With HSE12s, we obtain for Fe8CoNi3 (C2/m) a N(E) within ~0.4 eV of E_F of 0.239 states/eV per atom, a spin polarization P close to the Fermi level of -8.12 % and a maximum local spin moment of 3.496 μ_B.
Calculations on Ca3SiF2 (Cmcm, no. 63) with optB86b-vdW (remark: doubtful) yield a conduction-band effective mass of 0.54 mₑ.
With DFT (PBEsol), we obtain for SrMg2SbBi (P3m1, no. 156) an elastic stiffness coefficient c13 of 21.46 GPa, an elastic stiffness coefficient c33 of 63.63 GPa, an elastic stiffness coefficient c44 of 27.71 GPa, a ν_H of 0.231, a longitudinal wave speed c_L in a polycrystal of 3.767 km s⁻¹ and a v_t (polycrystal) of 2.227 km s⁻¹.
With DFT (r2SCAN), we obtain for Hg2ZnSeTe2 (Imm2, no. 44) (-3.6% uniaxial deformation along [100]) an a of 4.255 Å, a b lattice parameter of 4.451 Å, a c-axis length of 19.35 Å, a volumetric mass density of 7.256 g cm⁻³, a mean NN distance of 2.662 Å and a shortest Se–X distance (X in the first shell) of 2.502 Å.
Calculations on MgTe (Fm-3m) with WC (remark: doubtful: it includes the strain energy of another functional's geometry) yield an enthalpy of formation of -0.84 eV/atom. Experimentally, MgTe (wurtzite (B4), P63mc) has a formation enthalpy of -208 kJ/mol (298 K).
With WC, we obtain for ordered Ga0.8Al0.2P0.8As0.2 (Imm2, no. 44) (+1.6% (010) biaxial strain) a calculated minimum direct band gap of 1.250 eV.
Calculations on the lead magnesium sulfide Pb3MgS4 (R-3m, no. 166) with DFT (PBEsol) yield a V/N of 23.6 A^3/atom.
With LDA+SOC, we obtain for HfMoSi2C4 (P3m1, no. 156) (-1% (0001) biaxial strain) a calculated electronic band gap of 0.00 eV.
With DFT (PBEsol), we obtain for CaZr2TeO8 (Cmmm, no. 65) (+3% (001) biaxial strain) (remark: without LO-TO splitting) a highest optical phonon frequency at Γ of 714 cm^-1.
With hybrid DFT (HSE06), we obtain for europium disilicide (EuSi2) (I4/mmm, no. 139) a calculated electronic band gap of 0.00 eV.
With DFT (r2SCAN), we obtain for Cs6H4IBr (C2/m, no. 12) a static dielectric constant of 7.6.
Calculations on 2H-NbS2 (P63/mmc) (+3% uniaxial strain along [11-20], other dimensions held) with GFN1-xTB (tight binding) (remark: doubtful: it relaxed to a cell whose proportions differ from the given one's by over 8%; without LO-TO splitting) yield a highest optical phonon frequency at Γ of 338 cm^-1. In the lab, unstrained NbS2 (3-layer polytype, R3m) shows a highest zone-centre phonon of 450 cm⁻¹ (Raman spectroscopy).
With OFR2, we obtain for ordered ZrSSe0.5Te0.5 (P3m1, no. 156) (+0.5% (0001) biaxial strain) a N(E) within ~0.2 eV of E_F of 0.241 states/eV per atom.
With hybrid DFT (HSE06), we obtain for ordered Sr0.5Ca2.5GeO (I4/mmm, no. 139) a reciprocal of the direction-averaged inverse hole effective mass of 0.074 mₑ.
With r²SCAN+D3(BJ), we obtain for tungstenite (tungsten disulfide) (P63/mmc, no. 194) (pressure: 1.5 GPa) a calculated electronic band gap of 1.01 eV. Experimentally, WS2 (P63/mmc) at ambient pressure has a band gap of 1.3 eV (approximate).
Calculations on HfVSi2O7 (C2) with hybrid DFT (HSE06) yield a lowest zone-center optical phonon frequency (negative if imaginary) of 142.0 cm^-1.
Calculations on TaW5 intermetallic (Cmmm, no. 65) (-3.6% uniaxial deformation along [001]) with AM05 yield a N(E) within ~0.2 eV of E_F of 0.361 states/eV per atom.
Calculations on the scandium lead sulfide Sc2PbS4 (R-3m, no. 166) with r²SCAN+D3(BJ) yield a calculated electronic band gap of 0.00 eV.
Calculations on spinel ZnGa2O4 (Fd-3m) with DFT (r2SCAN) yield a lowest zone-center optical phonon frequency (negative if imaginary) of 133.6 cm^-1, an average lattice thermal conductivity at 300 K of 24.14 W m⁻¹ K⁻¹ and an average κ_L at 300 K (isotopically pure) of 24.54 W m⁻¹ K⁻¹. Experiment gives it a thermal conductivity of 22.1 W/(m K) (spinel, single crystal, 298 K).
With DFT (r2SCAN), we obtain for ordered Mg0.2Zn0.8Se0.2Te0.8 (R3m, no. 160) (pressure: 2 GPa) (remark: without LO-TO splitting) a highest optical phonon frequency at Γ of 311 cm^-1.
With HSEsol, we obtain for Ti3Cu2 (I4/mmm) (at 4 GPa) a N(E) within ~0.2 eV of E_F of 0.725 states/eV per atom.
Calculations on Zr3MoS4Se2Te2 (P1) with r²SCAN+D3(BJ) yield a N(E) within ~0.4 eV of E_F of 0.305 states/eV per atom, a spin polarization P close to the Fermi level of 30.53 %, a maximum local spin moment of 1.222 μ_B and a ΔE_mix vs. Cm Mo2S2SeTe and Cm Zr2S2SeTe of 53.58 meV per atom.
Calculations on TiSi2C3 (P3m1, no. 156) (pressure: 15 GPa) with rSCAN yield a calculated electronic band gap of 1.50 eV.
Calculations on BaSr2MgO (P4/mmm) with DFT (LDA) (remark: without LO-TO splitting) yield a highest optical phonon frequency at Γ of 218 cm^-1.